formula  space group  system  experimental value  functional  remark  result
S1 Se1 Zr1  P3m1  -  -  PBE+D3(BJ)  -  bulk modulus K 38 GPa
Y2Te2Se  -  sheet, two layers, parallel, Te over Te  -  DFT-HSE06  -  computed smallest valence-to-conduction band gap at the same k-point 1.938 eV
Ge2 Ni1 Pt1  Pmn2<sub>1</sub>  -  -  PET-OMat-S (machine-learned potential)  -  formation energy per atom -0.36 eV/atom
Se1 Sn1 Te1  -  2D form, two layers, parallel, Te over Se  -  r2SCAN+D3(BJ)  doubtful  electron work function 5.46 eV
LaThAg4  P6/mmm  1 + 1 superlattice  -  PET-OMat-S (machine-learned potential)  -  bulk modulus K 65 GPa
In1 Y2  P6<sub>3</sub>/mmc  -  -  AM05  doubtful  mean density of states in a window of roughly ±0.4 eV centred on E<sub>F</sub> 1.094 states/eV per atom
Li2 Nb1 O7 Sr1 Ta1  I4mm  1 + 1 superlattice  -  SevenNet-0 (machine-learned potential)  -  mean atomic volume 12.3 Å^3/atom
ordered In<sub>0.5</sub>Al<sub>0.5</sub>As  Pmc2<sub>1</sub>  -  -  DFT-PBEsol  -  computed band gap 0.68 eV
Ag1 Au1 Cd2 Mg2  P-6m2  -  -  PW91  -  computed band gap 0.00 eV
zirconium(IV) sulfide (ZrS<sub>2</sub>)  -  2D form, two layers, turned 180°, S over a deeper S  -  PBE+rVV10L  -  computed smallest valence-to-conduction band gap at the same k-point 1.622 eV
Sb1 Sc1 Se1 Te2  -  2D form, two layers, turned 180°, Te over Se  -  PBE+D3(BJ)  doubtful  ionisation energy 5.61 eV
2H-zinc(II) selenide  -  -  volume 22.39 Å³/atom (diffraction)  BLYP+D3  -  mean atomic volume 23.4 Å^3/atom
Cu2 O1 Se1  C2  -  -  DFT-PBE  -  mean density of states in a window of roughly ±0.4 eV centred on E<sub>F</sub> 0.395 states/eV per atom
Nb1 Si8 Ta2 Ti1  C222  2 + 2 superlattice  -  PET-OMAD-S (machine-learned potential)  -  formation energy per atom -0.63 eV/atom
C1 Nb1 S1 Ta1  Imm2  -  -  DFT-r2SCAN  -  mean atomic volume 13.4 Å^3/atom
Al1 Ti1 W4  Cmme  2 + 2 superlattice  -  DFT-PBE  -  computed band gap 0.00 eV
titanium diselenide (TiSe<sub>2</sub>)  -  2D form  -  DFT (LDA)  doubtful: it includes the strain energy of another functional's geometry  formation energy per atom -1.08 eV/atom
Bi2 Se2 Te1  -  2D form, two layers, parallel, Se over Te  -  PBE+rVV10L  -  ionisation energy 5.52 eV
ordered MgS<sub>0.25</sub>Se<sub>0.25</sub>Te<sub>0.5</sub>  P4mm  -  -  DFT-PBE  doubtful  hole effective mass (harmonic mean over directions) 0.607 m_e
ordered Ga<sub>0.75</sub>Al<sub>0.25</sub>Sb<sub>0.5</sub>As<sub>0.5</sub>  Pmm2  2 + 2 superlattice  -  PET-MAD-S 1.6 (machine-learned potential)  -  bulk modulus K 57 GPa
Ge1 N2 O1 Si1  Cm  2 + 2 superlattice  -  DFT (LDA)  -  CBM effective mass 0.46 m_e
S2 Te2 V1 W1  P3m1  -  -  PBE+D3(BJ)  -  lattice constant a 3.326 Å; lattice parameter c 12.60 Å; density ρ 7.623 g/cm³; mean NN distance 2.488 Å; mean separation ⟨d⟩ between sulfur and its 3 closest neighbors 2.380 Å
YPtZn  I4mm  -  -  PW91+SOC  -  mean density of states in a window of roughly ±0.4 eV centred on E<sub>F</sub> 0.408 states/eV per atom
Hg2 Nb3 Zr3  R32  1 + 1 superlattice  -  DFT-PBEsol  -  mean atomic volume 19.4 Å^3/atom